Simulation summary

Heusler HfPd2Sn in Fm-3m / MACE-MPA-0 (machine-learned potential) / longitudinal sound velocity v_l (polycrystalline): 4.128 km s⁻¹ / polycrystalline shear wave velocity: 1.862 km s⁻¹ / Debye temperature from elastic wave velocities: 238.6 K [measured: HfPd2Sn (I4/mmm): Debye temperature = 171 K (polycrystal, calorimetric, T³ term of the low-temperature specific heat)]
HgMg2Sn in Fm-3m / vdW-DF2 / longitudinal sound velocity v_l (polycrystalline): 2.690 km s⁻¹ / polycrystalline shear wave velocity: 1.175 km s⁻¹ / Debye temperature from elastic wave velocities: 134.7 K